Computed values

With HSE06, we obtain for MgV2O4 [P1, #1] a largest magnitude of the magnetisation integrated over one V-centred atomic sphere of 1.54 μB. As measured, MgV2O4 (tetragonally distorted spinel, I-4m2) has an ordered moment of 0.47 μB (for V, neutron diffraction). With r²SCAN+rVV10, we obtain for Pd4SnSb12 [Im-3, #204] a free-carrier plasma energy without interband screening of 3.83 eV, a lowest bulk plasmon energy of 15.51 eV, a plasmonic figure of merit −ε′/ε″ at 633 nm of 0.08, a total solar absorptance of an opaque surface of 35 %, a daylight transmittance of a 10 nm film of 16 % and a mean interband ε″ (800–2500 nm) of 54. Calculations on Ni2FeSnO6 [R3, #146] with r²SCAN+U yield a 15 component of the elastic stiffness tensor in Voigt notation of 0.1 GPa. Calculations on the 193Ir nuclear gamma resonance (NGR) spectrum of NiIrSi [Pnma, #62] with r2SCAN yield an Ir isomer shift relative to Ir metal of -0.14 mm/s. Calculations on perovskite LuGaO3 with r2SCAN yield a r2SCAN band gap before spin-orbit correction of 4.71 eV. Calculations on PdAg6Au5 [Immm, #71] with r2SCAN yield an electric field gradient (EFG) Vzz at palladium nuclei of 2.10 ×10²¹ V/m², a η of the EFG at Pd of 0.02, a Pd quadrupolar coupling magnitude of 33.4 MHz and a highest pure quadrupole resonance frequency of palladium of 10.0 MHz. Calculations on Na2MgThTe4 [P2/m, #10] with r²SCAN+rVV10 yield a first-neighbor distance r(Mg–Te) of 3.02 Å, a first-neighbor distance r(Th–Te) of 3.10 Å and a first-neighbor distance r(Na–Te) of 3.17 Å. Calculations on LaRu2 [P63/mmc, #194] with r2SCAN yield a ρλ figure of merit along the worst transport axis of 14.3 ×10⁻¹⁶ Ω m². Calculations on CsH2AsO4 (cesium dihydrogen arsenate) [Fdd2, #43] with HSE06 yield a theoretical electronic band gap of 6.06 eV. Calculations on C10H10O2S2 [C2/c, #15] with r²SCAN+rVV10 yield a splitting of the top two valence bands of 0.00 eV. Calculations on Ni3AuAl2 [P4/mmm, #123] with r2SCAN yield an ε2 at 3 eV excluding the intraband (Drude) term of 7.5 and an ε2 at 5 eV excluding the intraband (Drude) term of 7.7. Calculations on CaCdGe [P-62m] with r2SCAN yield a bulk modulus K of 56 GPa. With r²SCAN+rVV10 shifted to the HSE06 gap, we obtain for SrSnOTe [Pbcm, #57] a refractive index along the a axis at 589 nm of 3.07, a refractive index along the b axis at 589 nm of 2.85 and a refractive index n in the crystallographic c direction at λ = 589 nm of 2.69. With r2SCAN, we obtain for Ti2Rh2SbAs [Pm] a distance to the convex hull of 18 meV per atom, an atomisation energy per atom of 5.24 eV atom⁻¹, a ρ of 7.72 g/cm3 and a DFT+SOC formation energy of -0.956 eV atom⁻¹. With r2SCAN, we obtain for V2RhGe [P21/m] a ρλ figure of merit along the worst transport axis of 18.0 ×10⁻¹⁶ Ω m² and a spin polarization of the current of -26 %. With r²SCAN+rVV10, we obtain for Tl2Sn2Se3 [C2/m, #12] a Tl 6s contribution to N(EF) in states per eV per Tl atom of 0.00, a Tl 6p contribution to N(EF) in states per eV per Tl atom of 0.001, a Sn 5s contribution to N(EF) in states per eV per Sn atom of 0.00, a Sn 5p contribution to N(EF) in states per eV per Sn atom of 0.001 and a Se 4p contribution to N(EF) in states per eV per Se atom of 0.00. Calculations on LaCu4Ge2 [Cmmm, #65] with r2SCAN yield a ρλ figure of merit along the worst transport axis of 14.8 ×10⁻¹⁶ Ω m². Calculations on Ba3PbI2 [C2/c, #15] with r²SCAN+rVV10 yield an average Bader charge of Ba of 1.28 e, an average Bader charge of Pb of -2.09 e and an average Bader charge of I of -0.88 e. With r2SCAN, we obtain for HfNb2Re3 [P4/mmm, #123] an unscreened plasma frequency of 5.78 eV, a Fermi velocity vF (rms) of 5.75 ×10⁵ m/s, a ρλ of 9.73 ×10⁻¹⁶ Ω m², a min. plasma freq. of 5.42 eV, a maximum plasma frequency of 5.95 eV and a best-axis ρλ of 9.36 ×10⁻¹⁶ Ω m². Calculations on Na6SrBr8 [Fm-3m] with r²SCAN+rVV10 yield a formation enthalpy of -1.90 eV atom⁻¹. With r2SCAN, we obtain for La6RhIr2Pd [R3, #146] a D(EF) of 0.66 per eV per atom. With r2SCAN, we obtain for Na2H2P2O7 [Fddd] a first-neighbor distance r(H–O) of 1.19 Å, a first-neighbor distance r(P–O) of 1.50 Å and a first-neighbor distance r(Na–O) of 2.37 Å. With r2SCAN, we obtain for Sc5Ir2 [C2/c, #15] an electronic density of states N(EF) with SO coupling of 0.84 per eV per atom and a cohesive energy including spin-orbit coupling of 5.43 eV atom⁻¹. With r2SCAN, we obtain for SrZrPd6 [P4/mmm, #123] a Zr quadrupolar coupling magnitude of 1.33 MHz and a highest pure quadrupole resonance frequency of zirconium of 0.399 MHz. Calculations on La2CoGaSn [P4/mmm, #123] with r2SCAN yield a CIELAB lightness L* of 76, an a* of 1, a b* coordinate in CIELAB colour space of -4 and a CIELAB chroma of 4. Calculations on Fe4Co2GeSi [P-4m2] with r2SCAN yield a D(EF) of 0.65 per eV per atom. With r2SCAN, we obtain for Sc3Zn [Immm, #71] a hyperbolic bandwidth of 0.00 eV and a mean interband ε″ (800–2500 nm) of 31. Calculations on CaMgCu17 [R3m] with r2SCAN yield an average Bader charge of Ca of 1.40 e, an average Bader charge of Mg of 1.61 e and an average Bader charge of Cu of -0.18 e. With HSE06, we obtain for Fe2TeSe [P4mm] a theoretical electronic band gap of 0.98 eV. Calculations on Zr3Co2Cu3 [P-62m] with r2SCAN yield a formation enthalpy of -0.13 eV atom⁻¹. With r2SCAN, we obtain for CoNi2 [I4/mmm, #139] a formation enthalpy of -0.01 eV atom⁻¹. With r2SCAN, we obtain for La2Au5Al5 [Pmmm, #47] a shear modulus of 52.7 GPa, a Young's modulus (Y) of 136 GPa, a negative ratio of transverse to axial strain of 0.29, a ρ of 9.77 g/cm3, a bulk modulus B of 110 GPa and a universal anisotropy index A^U of 0.06.